| compound | symmetry | case | functional | remark | result | observed |
|---|---|---|---|---|---|---|
| SnO2 | P3221, trigonal | - | HSE06+BSE | - | refractive index at 589 nm including excitonic effects 2.175 | SnO2 (P42/mnm): refractive index 2 (at 589 nm) |
| Cd2HgZnTe4 | Cm | - | Stillinger-Weber (force field) | - | atomic volume 32 A^3/atom | - |
| rock-salt SnTe | Fm-3m, cubic | - | PBEsol | - | a-axis length 6.271 angstrom; calculated density 6.634 g cm⁻³; average nearest-neighbor distance 3.136 angstrom; distance from tin to the closest atom in its first coordination shell 3.136 angstrom; longest Sn–neighbour distance in the first coordination sphere 3.136 angstrom | a = 6.327 Å (β, cubic), density 6383 kg/m³ (rock salt, 300 K) |
| ZnIn3AsS4 | P1, triclinic | - | HISS | - | bulk modulus B_0 34 GPa | - |
| K2ScF5 | P4/mmm, tetragonal | - | r²SCAN+D3(BJ)-ATM | - | calculated minimum vertical band gap 7.194 eV | - |
| In3Al2P3Sb2 | R3m, rhombohedral | - | HSE12+SOC | - | calculated minimum vertical band gap 0.215 eV | - |
| Co2N | Pnnm | +2.4% biaxial strain in the (001) plane | PBEsol | - | atomic volume 9 A^3/atom | unstrained Co2N (Pnnm): volume 9.52 Å³/atom (diffraction) |
| MgFeGa | I4mm, tetragonal | - | HISS | not the ground state; doubtful: it relaxed to a cell whose proportions differ from the given one's by over 8% | DOS within ~0.2 eV of E_F 0.216 states/eV per atom; electron spin polarization in an energy window around E_F -26.84 %; largest single-site spin moment (m_max) 2.879 Bohr magnetons | - |
| CaIrSn | P4/nmm, tetragonal | - | PBEsol | - | bulk modulus B_0 72 GPa | - |
| Zn5S2SeTe2 | Cm | +1% biaxial strain in the (001) plane | AM05 | - | calculated minimum vertical band gap 0.946 eV | - |
| MgCdZn3O5 | Imm2, orthorhombic | - | HLE17 | - | effective mass of electrons 0.32 m₀ | - |
| ScInSe2 | P63/mmc | +2% biaxial strain in the (0001) plane, other dimensions held | r2SCAN | - | strain energy per atom 6.467 meV/atom; avg. in-plane stress (+ = tension) 1.964 GPa | - |